First-principles data

HSEsol gives Rb2CuTaS4 (Fddd) a ΔE_f of -1.22 eV atom⁻¹.

r2SCAN, from the optical spectrum predicts that Pt6MnZr (P4/mmm, tetragonal) has an ω_p,intra of 4.56 eV.

When HfSiO4 (amorphous) is measured, the band gap is 6.0 eV. HSE06 gives zircon-type hafnium silicate a computed bandgap energy of 7.24 eV.

r2SCAN+rVV10 predicts that silver zinc tin sulfide (Ag2ZnSnS4) (I-42m, tetragonal) has a lowest zone-centre optical mode frequency of 41 cm-1, a highest Γ-point phonon frequency including LO–TO splitting of 360 cm-1 and a highest principal value of the static permittivity tensor ε(0) of 10.1.

r2SCAN predicts that Sn3Na2 (Fdd2, orthorhombic) has an incompressibility of 24 GPa.

r2SCAN+U with the gap of HSE06, with independent particles predicts that MnSn2O6 (Pbcn) (gap: HSE06, wavelength: 193, period: 100, width: 30, height: 150) has a film refractive index at 193 nm of 1.93 and a k (film, λ = 193 nm) of 1.23.

r2SCAN+rVV10 gives Al2TeSe4 (I4/m, tetragonal) an average volume per atom of 25.9 A^3/atom.

r2SCAN, from the Fermi surface gives OsMo2B2 (Pnnm, orthorhombic) an average plasma frequency of 3.77 eV.

r2SCAN predicts that In2GeTe (I-42d, tetragonal) has a lattice thermal conductivity along the most conductive direction at 300 K (BTE, r2SCAN) of 5.71 W/mK.

When Ga6Fe6Y (alloy, I4/mmm) is measured, the saturation moment per atom is 0.6615 μB (magnetization). r2SCAN predicts that Ga6Fe6Y (Immm, orthorhombic) has a magnetic moment per atom of 1.01 Bohr magnetons per atom.

r2SCAN predicts that Pd2LaTe2 (Pnma, orthorhombic) has a modulus of rigidity (G) of 21 GPa and a modulus of elasticity in tension of 59 GPa.

HSE06, on the structure from r2SCAN, of the electrons alone, at long wavelengths gives LaBaF5 (C2/c, monoclinic) a birefringence Δn calculated with HSE06 of 0.024 and a n (HSE06) of 1.544.

r2SCAN gives RhRuCaSi2 (I-4m2, tetragonal) an incompressibility of 128 GPa.

perturbation theory (r2SCAN) gives tetragonal copper(I) sulfide an ε_∞ (AMSET input) of 11.7.

r2SCAN predicts that the (20-25) surface of Ta6Zn7 (R-3m) has a surface energy of 2.41 J/m².

r2SCAN+rVV10 gives SnCdAg2SeS3 (Cm, monoclinic) a magnetic moment per atom of 0.00 Bohr magnetons per atom.